Computed values

| Formula | Space group | System | Theory | Remark | Result | experimental value |
|---|---|---|---|---|---|---|
| InZnPdTi | F-43m, No. 216 | - | HISS+SOC | - | density of states within about 0.2 eV of the Fermi energy 0.380 states/eV per atom; Fermi-surface average of vF 5.392 10⁵ m/s | - |
| CuIrLa | Imma, No. 74 | - | HSE | - | density of states within about 0.2 eV of the Fermi energy 0.260 states/eV per atom | - |
| Cu2La2I | P-6m2, No. 187 | in the unit cell of La2Ni2I | HISS | - | density of states within about 0.2 eV of the Fermi energy 0.601 states/eV per atom | - |
| Zn2Mo | R-3m, No. 166 | - | BEEF-vdW | - | density of states within about 0.2 eV of the Fermi energy 0.566 states/eV per atom; Fermi-surface average of vF 4.784 10⁵ m/s | - |
| NbCu3 | P4/mmm | - | N12-SX | - | density of states within about 0.2 eV of the Fermi energy 0.367 states/eV per atom; Fermi-surface average of vF 7.718 10⁵ m/s | - |
| TaNiGe2 | P4/mmm | - | HSE | - | density of states within about 0.2 eV of the Fermi energy 0.681 states/eV per atom; Fermi-surface average of vF 3.493 10⁵ m/s | - |
| AlGa2AsSb2 | I-4m2, No. 119 | under uniaxial strain of -2% in the [110] direction | HSE | - | density of states within about 0.2 eV of the Fermi energy 0.342 states/eV per atom | - |
| Pt5Cu | P4/mmm | on the lattice of Au5Cu | MS-PBEl | - | density of states within about 0.2 eV of the Fermi energy 1.572 states/eV per atom | - |
| ordered Hf0.75Ti0.25N | Cmmm, No. 65 | - | vdW-DF3-opt1 | - | density of states within about 0.2 eV of the Fermi energy 0.370 states/eV per atom | - |
| PtSnWS6 | Cm, No. 8 | - | r2SCAN+rVV10 | doubtful | density of states within about 0.2 eV of the Fermi energy 0.297 states/eV per atom | - |
| ordered Hf0.8Zr0.2 | I4/m, No. 87 | in the unit cell of Sc4Zr | r2SCAN+D3(BJ)+SOC | - | density of states within about 0.2 eV of the Fermi energy 1.388 states/eV per atom | - |
| Nb2TaGe6 | C222, No. 21 | - | r2SCAN+SOC | - | density of states within about 0.2 eV of the Fermi energy 0.365 states/eV per atom | - |
| Cu2MgCa3 | P4/mmm, No. 123 | (100) in-plane biaxial strain of -0.5% | LDA (VWN) | - | density of states within about 0.2 eV of the Fermi energy 0.840 states/eV per atom | - |
| CuBiO4 | Cmmm, No. 65 | (001) in-plane biaxial strain of +0.5% | SCAN | - | density of states within about 0.2 eV of the Fermi energy 0.374 states/eV per atom | - |
| AgPtPd2 | P4/mmm, No. 123 | - | HSE | - | density of states within about 0.2 eV of the Fermi energy 0.903 states/eV per atom; Fermi-surface average of vF 3.944 10⁵ m/s; elastic stiffness constant C11 279.8 GPa; elastic stiffness constant C12 93.64 GPa; elastic stiffness constant C13 135.3 GPa; elastic stiffness constant C33 203.4 GPa | - |
| W2CrSi2C5 | P3m1 | on the lattice of W2HfSi2C5 | PBEsol+SOC | - | density of states within about 0.2 eV of the Fermi energy 0.416 states/eV per atom; maximum atom-resolved spin moment 1.774 μ_B; maximum absolute local orbital moment 0.031 μ_B | - |
| Zr2NbSb | Ama2 | - | LAK | - | density of states within about 0.2 eV of the Fermi energy 1.155 states/eV per atom | - |
| ZnPt3Sc2 | P-3m1, No. 164 | - | HSE | - | density of states within about 0.2 eV of the Fermi energy 0.473 states/eV per atom | - |
| Zr2VZn | P4/mmm | - | GGA-PBEsol | - | density of states within about 0.2 eV of the Fermi energy 1.329 states/eV per atom; Fermi-surface average of vF 2.679 10⁵ m/s; VRH shear modulus G 32.58 GPa; E_Hill 89.54 GPa; elastic stiffness constant C11 149.5 GPa; elastic stiffness constant C12 124.8 GPa | - |
| trinickel boride (Ni3B) | R-3c, No. 167 | - | GGA-PBEsol | - | density of states within about 0.2 eV of the Fermi energy 0.445 states/eV per atom; VRH shear modulus G 57.40 GPa; E_Hill 158.3 GPa; elastic stiffness constant C11 298.1 GPa; elastic stiffness constant C12 200.1 GPa; elastic stiffness constant C13 175.9 GPa | - |
| ordered In0.75Al0.25Sb0.5As0.5 | R3m, No. 160 | (0001) in-plane biaxial strain of -1.2% | BEEF-vdW | - | density of states within about 0.2 eV of the Fermi energy 0.046 states/eV per atom; energy difference ΔE with respect to the unstrained lattice 2.577 meV per atom; mean in-plane normal stress in the tension-positive convention -1.096 GPa | - |
| antiperovskite tetracobalt nitride | - | (111) in-plane biaxial strain of -3% | r²SCAN | - | density of states within about 0.2 eV of the Fermi energy 0.765 states/eV per atom; near-EF spin polarization -73.45 %; maximum atom-resolved spin moment 2.101 μ_B; energy difference ΔE with respect to the unstrained lattice 16.35 meV per atom; mean in-plane normal stress in the tension-positive convention -10.72 GPa | Co4N (Pm-3m): ordered moment 1.43 μB (film, for Co, 300 K, XMCD) |
| rhombohedral bismuth | - | (11-20) in-plane biaxial strain of +1.6% | mBEEF | - | density of states within about 0.2 eV of the Fermi energy 0.084 states/eV per atom; energy difference ΔE with respect to the unstrained lattice 2.456 meV per atom; mean in-plane normal stress in the tension-positive convention 0.946 GPa | - |
| In2ZnSc | P4/mmm, No. 123 | - | HSE | - | density of states within about 0.2 eV of the Fermi energy 0.257 states/eV per atom; Fermi-surface average of vF 9.508 10⁵ m/s | - |
| GaIn4N2Sb3 | R3m, No. 160 | - | HSE | doubtful | density of states within about 0.2 eV of the Fermi energy 0.145 states/eV per atom | - |
| AlCuNiIr | F-43m, No. 216 | - | SOGGA11 | - | density of states within about 0.2 eV of the Fermi energy 0.523 states/eV per atom; Fermi-surface average of vF 4.002 10⁵ m/s; VRH shear modulus G 61.32 GPa; E_Hill 166.2 GPa; elastic stiffness constant C11 223.6 GPa; elastic stiffness constant C12 174.3 GPa | - |
| IrPt2Ag | Pmmm | - | PBEsol+SOC | - | density of states within about 0.2 eV of the Fermi energy 1.125 states/eV per atom | - |
| ordered In0.5Al1.5NAs | P3m1, No. 156 | - | vdW-DF2 | - | density of states within about 0.2 eV of the Fermi energy 0.086 states/eV per atom | - |
| AgNiMg2 | Fm-3m, No. 225 | - | r²SCAN | - | density of states within about 0.2 eV of the Fermi energy 0.417 states/eV per atom; Fermi-surface average of vF 8.145 10⁵ m/s; VRH shear modulus G 33.81 GPa; E_Hill 89.40 GPa; elastic stiffness constant C11 102.7 GPa; elastic stiffness constant C12 74.32 GPa | - |
| Ti5Ag | P-6m2, No. 187 | - | WC | - | density of states within about 0.2 eV of the Fermi energy 1.069 states/eV per atom | - |
| B2 AlPd | - | (001) in-plane biaxial strain of -1.2% | GGA-PBEsol | - | density of states within about 0.2 eV of the Fermi energy 0.316 states/eV per atom; Fermi-surface average of vF 10.41 10⁵ m/s | - |
| MgSiSb2 | Cm, No. 8 | - | optB88-vdW | - | density of states within about 0.2 eV of the Fermi energy 0.108 states/eV per atom | - |